chromous fluoride (P21/c)
functional: r2SCAN+D4
volume: 12.9 Å³ per atom
measured: volume 12.96 Å³/atom (diffraction)

tetragonal potassium hyperoxide (I4/mmm)
functional: MS2
volume: 17.6 Å³ per atom
measured: volume 18.16 Å³/atom (diffraction)

Pd2Si (P-62m)
functional: PBE0
volume: 14.0 Å³ per atom
measured: volume 13.94 Å³/atom (diffraction)

samarium monoaluminate (Pnma)
functional: r2SCAN+rVV10
volume: 10.3 Å³ per atom
measured: volume 10.46 Å³/atom (diffraction)

Cu3Bi6S10I (Pnma)
functional: HSE06 hybrid DFT
volume: 24.2 Å³ per atom
measured: volume 23.98 Å³/atom (296 K, diffraction)

CeRhIn5 (P4/mmm)
functional: PBEsol, at 300 K with vibrations, on the crystal relaxed again in that
volume: 23.0 Å³ per atom

defect chalcopyrite zinc gallium sulfide
functional: DFT-LDA
volume: 19.7 Å³ per atom

lithium magnesium orthophosphate (Pnma)
functional: RPBE
volume: 10.8 Å³ per atom
measured: volume 10.05 Å³/atom (diffraction)